{"compound": "PtPdGeSi", "space_group": "P21/m", "system": "-0.5% biaxial strain in the (100) plane", "method": "optB88-vdW", "V/N [Å³/atom]": 16.4}
{"compound": "cubic perovskite NaNbO₃", "method": "MACE-MPA-0 (machine-learned potential)", "V/N [Å³/atom]": 12.9, "experiment": "volume = 12.24 Å³/atom (diffraction)"}
{"compound": "CaZnO₂", "space_group": "#115", "method": "GGA-PBEsol", "V/N [Å³/atom]": 12.9}
{"compound": "B2 CoFe", "space_group": "#221", "system": "at p = 3 GPa", "method": "MACE-MPA-0 (machine-learned potential)", "V/N [Å³/atom]": 11.5, "experiment": "CoFe (Pm-3m) at ambient pressure: volume = 11.66 Å³/atom (diffraction)"}
{"compound": "InGa₂AlSe₆", "space_group": "#146", "system": "ε_biax = +0.8% in the (0001) plane", "method": "GGA-PBEsol", "V/N [Å³/atom]": 22.2}
{"compound": "Nb4CdAlC2", "space_group": "P-6m2", "method": "MACE-MPA-0 (machine-learned potential)", "V/N [Å³/atom]": 15.5}
{"compound": "Fe₂Co₅Cu₃", "space_group": "#156", "method": "SevenNet-0 (machine-learned potential)", "V/N [Å³/atom]": 11.3}
{"compound": "BaPbRu2O6", "space_group": "P42/mcm", "method": "GGA-PBE", "V/N [Å³/atom]": 13.0}
{"compound": "ordered Hf₀.₂₅Zr₀.₇₅N", "space_group": "#65", "system": "ε_biax = -1.6% in the (010) plane", "method": "GGA-PBEsol", "V/N [Å³/atom]": 11.4}
{"compound": "CdCl₂", "space_group": "#166", "method": "rev-vdW-DF2", "V/N [Å³/atom]": 24.9, "experiment": "volume = 24.94 Å³/atom (diffraction)"}
{"compound": "2H-Ag", "method": "revPBE", "V/N [Å³/atom]": 18.3, "experiment": "volume = 17.81 Å³/atom (diffraction)"}
{"compound": "CuPt-ordered InGaP2", "space_group": "R3m", "system": "+1.5% uniaxial strain along [0001]", "method": "PW91", "V/N [Å³/atom]": 23.9}
{"compound": "Pb3HfNb2O9", "space_group": "Cmmm", "system": "-1% biaxial strain in the (001) plane", "method": "WC", "V/N [Å³/atom]": 13.3}
{"compound": "In₃Ag₅S₄", "space_group": "#8", "method": "PET-MAD-S 1.6 (machine-learned potential)", "remark": "doubtful: it relaxed to a cell whose proportions differ from the given one's by over 8%", "V/N [Å³/atom]": 25.8}
{"compound": "MgCd₃Zn₄O₈", "space_group": "#156", "system": "ε_biax = +0.75% in the (0001) plane", "method": "GGA-PBE", "V/N [Å³/atom]": 14.1}
{"compound": "RuCo", "space_group": "#156", "system": "ε_biax = -2% in the (0001) plane", "method": "MACE-MPA-0 (machine-learned potential)", "V/N [Å³/atom]": 12.2}